We ran HSE06 on AgNb(AsO4)2 (P-3m1) and found that its theoretical smallest direct band-gap energy E_g,dir is 4.08 eV and its theoretical energy gap including spin-orbit interaction is 3.81 eV. We ran r2SCAN+U on BaCo(SeO3)2 (C2/c) and found that its theoretical smallest direct band-gap energy E_g,dir is 3.29 eV. When AgMg3Cl8 (C2/m) is calculated with HSE06, the theoretical smallest direct band-gap energy E_g,dir is 1.44 eV. When BaSn2S3 (C2/c) is calculated with r2SCAN+rVV10, the theoretical smallest direct band-gap energy E_g,dir is 1.24 eV and the theoretical energy gap including spin-orbit interaction is 1.14 eV. When CsPb2MnCl8 (P-1) is calculated with r2SCAN+U+rVV10, the theoretical smallest direct band-gap energy E_g,dir is 1.07 eV and the theoretical energy gap including spin-orbit interaction is 1.05 eV. We ran HSE06 on Cs5GeAs3 (Pnma) and found that its theoretical smallest direct band-gap energy E_g,dir is 1.48 eV and its theoretical energy gap including spin-orbit interaction is 1.35 eV. We ran HSE06 on KNpTaO6 (Imma) and found that its theoretical smallest direct band-gap energy E_g,dir is 3.45 eV. When LaSF (P63/mmc) is calculated with HSE06, the theoretical smallest direct band-gap energy E_g,dir is 4.21 eV and the theoretical energy gap including spin-orbit interaction is 3.86 eV. As measured, LaSF (P4/nmm) has a band gap of 2.71 eV (powder, diffuse reflectance). As measured, LaSF (tetragonal, PbFCl type, P4/nmm) has an optical gap of 3.0 eV (diffuse reflectance). We ran HSE06 on Mn3Se2S2 (P-1) and found that its theoretical smallest direct band-gap energy E_g,dir is 0.45 eV. We ran HSE06 on C4H2ClN3O2 (Pna21) and found that its theoretical smallest direct band-gap energy E_g,dir is 4.03 eV and its theoretical energy gap including spin-orbit interaction is 3.97 eV. We ran HSE06 on CoSnBr6 (C2/c) and found that its theoretical smallest direct band-gap energy E_g,dir is 2.91 eV and its theoretical energy gap including spin-orbit interaction is 2.78 eV. We ran HSE06 on Li2BaSb2 (I4/mmm) and found that its theoretical smallest direct band-gap energy E_g,dir is 0.83 eV, its theoretical energy gap including spin-orbit interaction is 0.14 eV and its theoretical min. direct gap (incl. SOC) is 0.62 eV. We ran HSE06 on Fr2PtP2 (Cmcm) and found that its theoretical smallest direct band-gap energy E_g,dir is 1.81 eV, its theoretical energy gap including spin-orbit interaction is 1.52 eV and its theoretical min. direct gap (incl. SOC) is 1.76 eV. We ran HSE06 on RaBiPtO6 (P312) and found that its theoretical smallest direct band-gap energy E_g,dir is 1.35 eV. When NaNpS2 (I41/amd) is calculated with HSE06, the theoretical smallest direct band-gap energy E_g,dir is 1.22 eV. We ran r2SCAN on Rb2TlTaO4 (I-4) and found that its theoretical smallest direct band-gap energy E_g,dir is 3.27 eV and its theoretical energy gap including spin-orbit interaction is 2.93 eV. We ran HSE06 on CsCdVCl6 (C2) and found that its theoretical smallest direct band-gap energy E_g,dir is 3.06 eV. When K3Ba2PuO6 (C2/m) is calculated with HSE06, the theoretical smallest direct band-gap energy E_g,dir is 3.12 eV. We ran r2SCAN on MgSeO3 (Pnma) and found that its theoretical smallest direct band-gap energy E_g,dir is 5.42 eV. When 4H-SnS2 (P63mc) is calculated with GW (G0W0 from r2SCAN), the theoretical smallest direct band-gap energy E_g,dir is 2.63 eV, the quasiparticle residue at the top of the valence band is 0.75, the Z factor at the conduction band edge is 0.79, the theoretical energy gap including spin-orbit interaction is 2.39 eV and the theoretical min. direct gap (incl. SOC) is 2.63 eV. In experiments on it, the band gap is 2.22 eV (4-layer polytype, optical absorption). In experiments on SnS2 (CdI2 type, P-3m1), the smallest direct gap is 2.88 eV (single crystal, forbidden direct transitions, optical absorption). We ran r2SCAN+rVV10 on Cs2Mg3SnAs4 (Cm) and found that its theoretical smallest direct band-gap energy E_g,dir is 0.08 eV and its theoretical energy gap including spin-orbit interaction is 0.00 eV. We ran HSE06 on AlPO4 (Cmcm) and found that its theoretical smallest direct band-gap energy E_g,dir is 7.36 eV and its theoretical energy gap including spin-orbit interaction is 7.26 eV. Measurements on AlPO4 (phase not stated) find an optical gap of 8.1 eV. When Sr2VO3(PO4) (Cm) is calculated with HSE06, the theoretical smallest direct band-gap energy E_g,dir is 5.06 eV and the theoretical energy gap including spin-orbit interaction is 4.99 eV. We ran HSE06 on Eu2VMoO6 (P-1) and found that its theoretical smallest direct band-gap energy E_g,dir is 0.18 eV. We ran HSE06 on Ca3B2N4 (Cmce) and found that its theoretical smallest direct band-gap energy E_g,dir is 4.02 eV and its theoretical energy gap including spin-orbit interaction is 3.65 eV. When GdUH2I4 (P-6m2) is calculated with HSE06, the theoretical smallest direct band-gap energy E_g,dir is 1.66 eV. When vacancy-ordered double perovskite Cs2PtCl6 is calculated with HSE06, the theoretical smallest direct band-gap energy E_g,dir is 3.31 eV, the theoretical energy gap including spin-orbit interaction is 3.17 eV and the theoretical min. direct gap (incl. SOC) is 3.17 eV. Experimentally, it has an optical gap of 2.16 eV (powder). We ran HSE06 on K3La2PmTe6 (C2/m) (remark: 4f levels left out) and found that its theoretical smallest direct band-gap energy E_g,dir is 2.52 eV, its theoretical energy gap including spin-orbit interaction is 1.83 eV and its theoretical min. direct gap (incl. SOC) is 2.40 eV. When MoSI (F-43m) is calculated with HSE06, the theoretical smallest direct band-gap energy E_g,dir is 1.89 eV, the theoretical energy gap including spin-orbit interaction is 1.66 eV and the theoretical min. direct gap (incl. SOC) is 1.83 eV. We ran HSE06 on NaMn(CN)3 (R-3) and found that its theoretical smallest direct band-gap energy E_g,dir is 2.15 eV. We ran HSE06 on MgMo3S4 (P-1) and found that its theoretical smallest direct band-gap energy E_g,dir is 2.01 eV and its theoretical energy gap including spin-orbit interaction is 1.89 eV. When Rb2Gd2Te3S (P3m1) is calculated with r2SCAN+rVV10, the theoretical smallest direct band-gap energy E_g,dir is 1.49 eV and the theoretical energy gap including spin-orbit interaction is 1.23 eV.